According to r²SCAN, Gd7YNb8O32 [C2] has a calculated band gap of 4.13 eV.
At the r²SCAN level, Sc₃CuN [Imma, orthorhombic] shows a volume of 16.3 Å³ per atom.
At the vdW-DF-cx level, SrCu [P6₃/mmc, hexagonal] shows a net moment of 0.00 μB per atom.
At the the study of a defect (r2SCAN+rVV10, against HSE06's band edges) level, F in an interstitial position in ordered Mg₀.₂Hg₀.₈Se [I4̄m2, tetragonal] shows a defect's formation energy in mid-gap, under the growth that favours it of 1.39 eV and an interstitial's formation energy in mid-gap, from its element of -2.97 eV.
According to DD-r2SCANH with spin-orbit coupling, Ag2HgSiSe2S2 [C2] has an excess of the least direct gap over the band gap by DD-r2SCANH of 0.14 eV.
According to r²SCAN, NiRh3 [I4/mmm] has a density of 11.67 g/cm³, an energy above competing phases of 17 meV/atom, a cohesive energy of 5.21 eV/atom and a states at Fermi level of 1.05 per eV per atom.
According to r²SCAN, GeAs [C2/m, monoclinic] has a calculated least direct gap of 1.10 eV. Experimentally, it has a band gap of 0.8 eV (monoclinic layered, single crystal, 77 K, scanning tunnelling spectroscopy).
At the r²SCAN level, Y₂HfN [Immm, orthorhombic] shows an energy of formation of -0.92 eV per atom.
According to r²SCAN, the (010) surface of Zr5Rh2In4 [Pbam] has a surface energy of 1.66 J/m².
At the r²SCAN level, Ir₇VN₁₆ [P1, triclinic] (remark: the magnetic order is undecided) shows a net moment of 0.05 μB per atom.
At the GLLB-SC level, Mg4CdTe5 [P3m1] shows a calculated excess of the least direct gap over the band gap in GLLB-SC of 0.00 eV.
At the r2SCAN+rVV10 level, KAu₂Bi₄ [P4₂/mnm, tetragonal] shows a bulk modulus of 55 GPa.